First-principles data

At the mBEEF level, cobalt-site iron (11-fold site) in Co<sub>6</sub>CaAs<sub>4</sub> (#187) (1 in 18) shows a N(E) within ~0.4 eV of E<sub>F</sub> of 0.444 states/eV per atom, a spin polarisation near the Fermi level of 4.75 %, a M<sub>tot</sub> per cell of 18.41 Bohr magnetons and a maximum spin magnetic moment on a single atom of 2.615 Bohr magnetons.
Measurements on bulk IrGe (Pnma) find a band gap of 0 eV (a metal, no gap). According to HSE06, a (100)-oriented surface of IrGe (#62) (5.6 Å film) has a theoretical electronic band gap of 0.00 eV.
At the r²SCAN level, the (100) surface of Ni5Ge (Cmmm) (7.1 Å film) shows a surface energy of 2.20 J m-2.
At the EV93 level, the (001) surface of TaRh2 (I41/amd) (12.0 Å film) shows an E<sub>vac</sub> − E<sub>F</sub> of 4.16 eV.
According to PBEsol, a (100)-oriented surface of CuIr<sub>2</sub>Ta (#139) (7.9 Å film) has a surface energy of 3.11 J m-2.
At the SevenNet-0 (machine-learned potential) level, a (10-10)-oriented surface of Co<sub>3</sub>Ti<sub>2</sub>Ge (#194) (4.2 Å film) shows a surface energy of 2.17 J m-2.
At the sX-LDA level, TiAl<sub>3</sub> (titanium trialuminide) (#139) shows a N(E) within ~0.4 eV of E<sub>F</sub> of 0.321 states/eV per atom.
According to PBEsol, Mg2RhSi (P63/mmc) has a N(E) within ~0.2 eV of E<sub>F</sub> of 0.226 states/eV per atom.